First-principles data

SbAl2NP2 (I-4m2) was studied in PET-OMAD-S (machine-learned potential), where its lowest zone-center optical phonon frequency (negative if imaginary) equals 50.53 1/cm.
Within PBE+D3, CdSnS3 (R3m) (+1.5% uniaxial strain along [1-100]) is found to have a computed Eg of 0.00 eV.
LaNiGa2 (Cmmm) was studied in LDA, where its electronic DOS in a window of about ±0.2 eV centered on the Fermi energy equals 0.710 states/eV per atom.
Within GGA-PBEsol, GaSb3SeTe5 (Imm2) (+2% uniaxial strain along [010], other dimensions held) (remark: doubtful) is found to have an electronic DOS in a window of about ±0.2 eV centered on the Fermi energy of 0.476 states/eV per atom.
CsLuCuO3 (Imm2) was studied in LDA, where its V/N equals 14.4 A^3/atom.
TaMoC2 (P4/mmm) was studied in GGA-PBEsol, where its lowest zone-center optical phonon frequency (negative if imaginary) equals 143.5 1/cm.
Cd3Zn3TeS2Se3 (P31m) was studied in GGA-PBE, where its hole effective mass (harmonic mean over directions) equals 0.251 mₑ, its Voigt–Reuss–Hill shear modulus equals 19.46 GPa, its Hill-averaged Young's modulus equals 51.63 GPa, its C11 equals 74.46 GPa and its C12 equals 37.90 GPa.
Within r²SCAN, MnFePtNi9 (P4mm) is found to have an electronic DOS in a window of about ±0.4 eV centered on the Fermi energy of 0.816 states/eV per atom, a spin polarization near the Fermi level of -59.51 % and a maximum site-projected spin moment of 3.678 μ_B.
InAlP2 (P3m1) (on the lattice of InAlAs2) was studied in r²SCAN, where its computed minimum vertical band gap equals 1.443 eV. Experiment gives Al0.5In0.5P (alloy, F-43m) a smallest direct gap of 2.69 eV (film, 5 K).
GaAlAs2 (Cm) (+2% biaxial strain in the (001) plane, other dimensions held) was studied in r²SCAN, where its mean NN distance equals 2.478 Å, its shortest bond length from Al to its first coordination sphere equals 2.475 Å and its longest Al–X distance (X = first-shell neighbor) equals 2.502 Å.
BPO4 (P3121) (at 15 GPa) was studied in PET-OMat-S+D3(BJ) (machine-learned potential), where its V/N equals 8.5 A^3/atom. When BPO4 (P3121) at ambient pressure is measured, the volume is 9.48 Å³/atom (diffraction).
Within GGA-PBEsol, CuAlO2 (C2/m) (on the lattice of CuCrO2) is found to have a computed Eg of 1.57 eV.